First-principles data

tetragonal CuSe in P4/nmm, tetragonal, sheet, 1 layer
functional: LDA
work function: 5.87 eV

Fe2TeO6 in P42/mnm
functional: revPBE
magnetic moment: 0.29 μB/atom

tetragonal Mn3Fe3GaP in P-4m2, tetragonal
functional: PBEsol
lattice constant a: 3.549 Å
lattice constant c: 7.098 Å
density: 8.041 g/cm³
mean distance to the nearest neighbour: 2.470 Å
mean distance from P to its 12 nearest neighbours: 2.476 Å

GeSiN2O in P21
functional: SevenNet-0 (machine-learned potential)
volume: 13.2 Å³/atom

Zr2CS MAX phase in P63/mmc, neutral C-on-S antisite, 32-atom cell
functional: PBEsol
density of states within about 0.4 eV of the Fermi level: 0.244 states/eV per atom

WSTe in R3m, sheet, 2 layers
functional: HSEsol
calculated smallest direct gap: 1.085 eV

Pt(001) slab, 15.6 Å film
functional: LDA
remark: doubtful
density of states within about 0.2 eV of the Fermi level: 1.843 states/eV per atom

orthorhombic Pb2Ti2O5S in Amm2, orthorhombic
functional: PBE
lattice constant a: 3.720 Å
lattice constant b: 8.809 Å
lattice constant c: 9.761 Å
density: 6.459 g/cm³
mean distance to the nearest neighbour: 2.050 Å
mean distance from Pb to its 4 nearest neighbours: 2.606 Å

C, F_C in a sheet, 1 in 32
functional: PBE
calculated widest gap near the Fermi level: 0.498 eV
calculated gap between filled and empty levels: 0.498 eV

monoclinic RuNiSi2 in P21, monoclinic
functional: PBEsol
bulk modulus: 232 GPa

SnP, (100) film, about 12 Å thick, with Al for the outermost Sn
functional: rev-vdW-DF2
work function: 5.01 eV

B31 NiSi, Al_Si, 1 in 16
functional: PBE
substitution energy: -0.10 eV

Ag(111) slab, 9.4 Å film
functional: rev-vdW-DF2
work function: 4.76 eV
expt.: work function = 4.6 eV (single crystal, (111) face, UPS secondary electron cutoff)

BaLiAgGeSe4 in I-4
functional: PBEsol
longitudinal speed of sound in a polycrystal: 3.411 km/s
transverse speed of sound in a polycrystal: 1.770 km/s
elastic Debye temperature: 200.9 K

Al2PAs in R3m
functional: PBE+D3
calculated widest gap near the Fermi level: 1.421 eV
calculated gap between filled and empty levels: 1.421 eV

orthorhombic AgCu2Sn(001) slab in Cmcm, orthorhombic, 4.4 Å film
functional: r²SCAN
density of states within about 0.2 eV of the Fermi level: 0.493 states/eV per atom

AlN
functional: MACE-MPA-0 (machine-learned potential)
volume: 10.7 Å³/atom
expt.: volume = 10.43 Å³/atom (diffraction)

rhombohedral BiSbTe3 in R3m, rhombohedral, sheet, 2 layers
functional: PBE0@PBE
remark: doubtful
electron affinity: 4.04 eV

Sb4S3Te3, neutral Te vacancy (6-fold site) in a sheet, 20-atom cell
functional: PBE+D3(BJ)
calculated widest gap near the Fermi level: 1.039 eV
calculated gap between filled and empty levels: 1.039 eV

Bi2SbAsSe3Te3, sheet
functional: SCAN
calculated band gap: 0.79 eV

In3Al3P2Sb4 in P3m1, Si substituting for P (next to 4 Al), 16.7% Si
functional: HSE06
remark: doubtful: differences from other cells or methods may come from unequal k-meshes, smearings or other settings
net spin moment of the cell: 0.000 μB
largest spin moment on one atom: 0.000 μB

monoclinic Pt5AgCu3Al3 in P2/m, monoclinic
functional: SCAN
density of states within about 0.4 eV of the Fermi level: 0.211 states/eV per atom

rock-salt HfN(001) slab in Fm-3m, cubic, 9.1 Å film
functional: r2SCAN+D3(BJ)-ATM
calculated band gap: 0.00 eV
expt.: bulk HfN (Fm-3m): band gap = 0 eV (a metal, no gap)

tetragonal Cd2ZnS3(100) slab in I-4m2, tetragonal, 6.1 Å film
functional: PET-MAD-S 1.6+D3(BJ) (machine-learned potential)
surface energy: 0.65 J/m2

w-BN(11-20) slab in P63mc, hexagonal, 7.6 Å film
functional: PBEsol
mean distance to the nearest neighbour: 1.494 Å
distance between the film's outermost nuclei: 6.273 Å
shortest distance between two atoms: 1.414 Å

HgZnS2 in P3m1
functional: PET-MAD-S 1.6 (machine-learned potential)
shear modulus (Hill average): 20.31 GPa
Young's modulus (Hill average): 54.99 GPa
elastic constant C11: 85.69 GPa
elastic constant C12: 48.63 GPa
elastic constant C13: 44.81 GPa
elastic constant C33: 122.1 GPa

NiPtGeSi in Pmn21
functional: PBE
bulk modulus: 143 GPa

GaBSb2 in R3m, neutral Ga vacancy, 28-atom cell
functional: PBE
density of states within about 0.4 eV of the Fermi level: 0.185 states/eV per atom

D019 ZrNi3, Hf_Zr, 25% Hf
functional: BLYP
density of states within about 0.4 eV of the Fermi level: 0.349 states/eV per atom

monoclinic Ta2VC3(010) slab in C2/c, monoclinic, 9.3 Å film
functional: r2SCAN+rVV10
remark: doubtful: it includes the strain energy of another functional's geometry
surface energy: 3.51 J/m2

rock-salt SnSe(001) slab in Fm-3m, cubic, 9.1 Å film
functional: HSE06
calculated band gap: 0.69 eV
expt.: bulk SnSe (orthorhombic GeS type, Pnma): band gap = 0.9 eV

tetragonal TiMoN(100) slab in I-4m2, tetragonal, 4.2 Å film
functional: LDA
density of states within about 0.2 eV of the Fermi level: 0.731 states/eV per atom